Computed values

[PBE+D3(BJ)] ScSbSe2Te in R3m: lattice parameter a = 3.979 Å, lattice constant c = 28.59 Å, density ρ = 5.745 g cm⁻³, mean distance to the closest neighbouring atom = 2.793 Å
[DFT-LDA] β-brass (ZnCu) in Pm-3m: V/N = 11.9 Å^3/atom [measured: volume = 12.77 Å³/atom (diffraction)]
[vdW-DF2] ZrSeS in #156, keeping the SnSeS lattice: average electron effective mass = 0.95 m0
[DFT-LDA] TaOSe in Cmmm: electronic DOS in a window of about ±0.2 eV centered on the Fermi energy = 0.493 states/eV per atom